| Formula | Symmetry | Case | Theory | Remark | Result | experiment |
|---|---|---|---|---|---|---|
| tetragonal VWPd₄ | P4/mmm | (110) facet, 5.8 Å thick | DFT-PBEsol | - | DOS near EF (about ±0.2 eV) 0.957 states/eV per atom | - |
| TiGeSe4 | I41/a | - | DFT-r2SCAN | - | density ρ 5.590 g cm⁻³; average nearest-neighbor distance 2.469 Å; lattice constant a 6.172 Å; unit-cell parameter c 13.61 Å; mean interatomic distance between titanium and its 8 nearest neighbouring atoms 2.722 Å | - |
| tetragonal Ir₃Rh | I4/mmm | (100) facet, 9.5 Å thick | DFT-HSE06 | - | work function Φ 5.7 eV | - |
| tetragonal SrBiSe₂F | P4/nmm | two-dimensional structure, 1 ML | r²SCAN+D3(BJ) | - | average electron effective mass 0.11 m₀ | - |
| orthorhombic CuGeO₃ | - | palladium-for-germanium substitution, dopant: Pd, 25% | ωB97X | not the ground state; doubtful: the moment doesn't fit the electron count, so bands are partly filled on this k-mesh | theoretical maximum bandgap in the neighbourhood of the Fermi energy 1.498 eV; theoretical E_gap (HOMO-LUMO) 0.000 eV; total spin moment per cell 1 μB; largest local magnetic moment (spin contribution) 0.766 μB | undoped CuGeO3 (Pmma): optical gap 3.5 eV (roughly, at an unstated temperature, from the absorption edge) |
| A-type Y₂O₃ | - | hydrogen-for-oxygen substitution (6-fold site), dopant: H, 5.56% | DFT-HSE06 | - | theoretical maximum bandgap in the neighbourhood of the Fermi energy 5.080 eV; theoretical E_gap (HOMO-LUMO) 0.000 eV | undoped Y2O3 (bixbyite, Ia-3): band gap 5.5 eV |
| BaCa3W2O6F8 | P1 | - | DFT-PBEsol | - | mean interatomic distance between calcium and its 10 nearest neighbouring atoms 2.684 Å | - |
| orthorhombic Ba₃Al₂Ge₂ | Immm | (100) facet, 10.8 Å thick | DFT-r2SCAN | - | work function Φ 2.9 eV | - |
| orthorhombic Zr₃CN | Imm2 | - | HSE12s | - | DOS near EF (about ±0.4 eV) 0.326 states/eV per atom; mixing energy relative to Zr₃N₂ and Zr₃C₂ in the Immm structure -27.70 meV atom⁻¹ | - |
| BaSrCu2Si2 | P-3m1 | (11-20) surface, 4.1 Å film | DFT-PBEsol | - | work function Φ 3.0 eV | - |
| In4P3As | I212121 | neutral As vacancy, 32-atom cell | DFT-PBEsol | doubtful | total spin moment per cell 0.074 μB; largest local magnetic moment (spin contribution) 0.007 μB | - |
| monoclinic YAl₃O₆ | C2/c | (100) facet, 9.6 Å thick | HSE12s | - | EA 1.9 eV | - |
| In₂Ga₂Se₃Te | - | two-dimensional structure | DFT-r2SCAN | - | theoretical maximum bandgap in the neighbourhood of the Fermi energy 1.789 eV; theoretical E_gap (HOMO-LUMO) 1.789 eV | - |
| Ti₃Te | - | (111)-cut slab, around 7 angstroms thick, outermost titanium swapped out for tin | HSEsol+SOC | - | work function Φ 4.0 eV | - |
| hexagonal La₆GaSb₂ | P-62m | (10-10) facet, 22.1 Å thick | DFT-r2SCAN | - | average nearest-neighbor distance 3.203 Å; slab thickness between the outermost nuclei 20.57 Å; shortest interatomic distance 3.056 Å | - |
| Sr4SnP | P4/mmm | (101) surface, 17.4 Å film | DFT-PBEsol | - | theoretical band gap 0.0 eV | - |